Simulation summary

1. ZnNa2SiTe4 (space group I-4): HSE06 calculated Eg^dir 2.618 eV, mh* (harmonic average over directions) 0.448 m₀
2. LiRhS2 (space group P-3m1): r2SCAN+D3(BJ)-ATM calculated Eg^dir 1.296 eV
3. ScInWO6 (space group P-31c): HSE06 calculated Eg^dir 4.277 eV
4. CdI2-type SiS2 (space group P-3m1), +2.25% uniaxial strain along [11-20], other dimensions held: rev-vdW-DF2 calculated Eg^dir 1.857 eV
5. PtSr3O4 (space group I4/mmm): HSE06 calculated Eg^dir 3.735 eV, mh* (harmonic average over directions) 2.152 m₀
6. Rb4TeSeS4 (space group Cm): HSE06 calculated Eg^dir 2.045 eV
7. Zn3MgS2Se2 (space group R-3m): HSE06 calculated Eg^dir 0.897 eV
8. CdCa2P2 (space group P3m1): HSE06 calculated Eg^dir 1.425 eV; vs measured: CdCa2P2 (Cmc21): optical gap = 1.98 eV (at an unstated temperature, by optical measurements)
9. ordered In0.8Al0.2N (space group R3m): HSE06 calculated Eg^dir 0.972 eV
10. Zn5S3Te2 (space group C2), -3% uniaxial strain along [010]: HSE06 calculated Eg^dir 2.538 eV, E_strain 3.251 meV atom⁻¹, uniaxial normal stress (compression negative) -1.440 GPa
11. InTaO4 (space group C2/m): DSH calculated Eg^dir 7.096 eV
12. ScRbTe2 (space group R-3m), uniaxially strained by +0.5% along [1-100]: r2SCAN calculated Eg^dir 1.636 eV
13. NH4I (space group Imm2): HSE06 (remark: doubtful: the pseudopotential, basis or grid may have caused an error) calculated Eg^dir 8.057 eV
14. BiAuSrBa (space group F-43m): EV93 calculated Eg^dir 0.937 eV
15. Sr3Na3AsSb2 (space group P-62m), pressurized to 1.5 GPa: PBEsol calculated Eg^dir 1.086 eV
16. ordered Cd0.5Zn0.5S (space group P-4m2): HSE06 calculated Eg^dir 2.370 eV